{"compound": "Ce7Ni3", "space_group": "P6_3mc", "method": "vdW-DF3-opt2", "spin magnetic moment of Ce [Bohr magnetons]": 0.00}
{"compound": "Mo3Sb7", "space_group": "Im-3m", "method": "PBE", "volume [Å³ per atom]": 22.6}
{"compound": "yttrium orthoaluminate perovskite", "method": "PET-OMAD, Reuss's bound at 300 K, on a structure that the potential relaxed and DFT didn't", "bulk modulus K [GPa]": 190, "measured": "bulk modulus = 192 GPa"}
{"compound": "spinel sodium tungstate", "method": "PBE+D3", "ε(0)": 5.9, "measured": "static permittivity = 5.6 (ceramic, microwave frequency)"}
{"compound": "ZrPt", "space_group": "Cmcm", "method": "r2SCAN+D4", "volume [Å³ per atom]": 19.0, "measured": "ZrPt (Pm-3m): volume = 18.13 Å³/atom (diffraction)"}
{"compound": "double perovskite Ba2CoO6W", "method": "LDA", "remark": "in its own antiferromagnetic order", "magnetization M [Bohr magnetons per atom]": 0.00, "measured": "saturation moment per atom = 0.21 μB (in a saturating field, 1.6 K, pulsed-field magnetization)"}
{"compound": "Sb2O5 (antimony pentoxide)", "space_group": "C2/c", "method": "revPBE+D3", "unit cell dimension a [angstrom]": 12.772, "lattice parameter b [angstrom]": 4.843, "cell parameter along the c axis [angstrom]": 5.471, "beta [°]": 103.77, "measured": "a = 12.65, b = 4.78, c = 5.42 Å (powder, X-ray diffraction, on the paper's own axes)"}
{"compound": "Bi2Mo3O12", "space_group": "P21/c", "method": "r2SCAN0", "volume [Å³ per atom]": 14.0, "measured": "volume = 14.13 Å³/atom (296 K, diffraction)"}
{"compound": "CsCl-type AlPd", "method": "PET-OMATPES (a learned potential that was trained on r2SCAN), at its own relaxed structure and not DFT's", "formation energy per atom [eV per atom]": -0.90, "measured": "AlPd (phase not stated): formation enthalpy = -185 kJ/mol"}
{"compound": "BaLa2ZnO5", "space_group": "I4/mcm", "method": "RPBE", "electronic contribution to the dielectric constant": 4.74}
{"compound": "Se5SnSr2", "space_group": "P2_12_12", "method": "PBEsol", "volume [Å³ per atom]": 26.3, "measured": "volume = 26.99 Å³/atom (293 K, diffraction)"}
{"compound": "ceria (CeO2)", "space_group": "Fm-3m", "method": "PET-OMat, Reuss's bound at 300 K, on a structure that the potential relaxed and DFT didn't", "bulk modulus K [GPa]": 165, "measured": "bulk modulus = 220 GPa (fluorite)"}
{"compound": "Na2W2O7 (sodium ditungstate)", "space_group": "Cmce", "method": "r2SCAN+rVV10, corrected for spin-orbit coupling", "theoretical energy gap [eV]": 4.16}
{"compound": "γ-tungsten oxide (W18O49)", "method": "r2SCAN, corrected for spin-orbit coupling", "formation energy per atom [eV per atom]": -2.29, "measured": "formation enthalpy = -13800 kJ/mol (monoclinic)"}
{"compound": "Lu", "space_group": "P63/mmc", "method": "SCAN", "unit cell dimension a [angstrom]": 3.457, "cell parameter along the c axis [angstrom]": 5.448, "measured": "a = 3.516 Å"}
{"compound": "wurtzite-stannite Cu2MgS4Si", "method": "r2SCAN+rVV10", "volume [Å³ per atom]": 18.4, "measured": "volume = 18.83 Å³/atom (293 K, diffraction)"}
{"compound": "GaF3 (gallium fluoride)", "space_group": "R-3c", "method": "r2SCAN+D4", "unit cell dimension a [angstrom]": 4.886, "cell parameter along the c axis [angstrom]": 13.107, "measured": "a = 5.012, c = 12.99 Å (293 K, diffraction)"}
{"compound": "lacunar spinel AlS8V4", "space_group": "F-43m", "method": "optB88-vdW", "spin magnetic moment of V [Bohr magnetons]": 1.08}
{"compound": "CeCu2Si2", "space_group": "I4/mmm", "method": "r2SCAN+rVV10", "volume [Å³ per atom]": 16.2, "measured": "volume = 16.59 Å³/atom (198 K, diffraction)"}
{"compound": "Ba2GdInTe5", "space_group": "Cmc2_1", "method": "revPBE", "unit cell dimension a [angstrom]": 4.637, "lattice parameter b [angstrom]": 20.969, "cell parameter along the c axis [angstrom]": 14.469, "measured": "a = 4.501, b = 20.064, c = 14.078 Å (153 K, diffraction, on the paper's own axes)"}
{"compound": "D88 pentatitanium trisilicide", "method": "BEEF-vdW", "bulk modulus K [GPa]": 143, "measured": "bulk modulus = 140 GPa (single crystal, Hill average of elastic constants measured by resonance)"}
{"compound": "ZrB12", "space_group": "Fm-3m", "method": "PBEsol", "elastic constant C33 [GPa]": 442, "elastic constant C44 [GPa]": 258, "elastic constant C66 [GPa]": 258, "measured": "C44 = 265 GPa (low-temperature measurement)"}
{"compound": "orthorhombic cobalt monophosphide", "method": "revPBE", "volume [Å³ per atom]": 11.6, "measured": "volume = 11.66 Å³/atom (diffraction)"}
{"compound": "gamma-tin nitride", "system": "on the r2SCAN structure", "method": "AFQMC", "remark": "in a supercell of 14 atoms, carried to the infinite crystal by the RPA", "volume [Å³ per atom]": 13.0}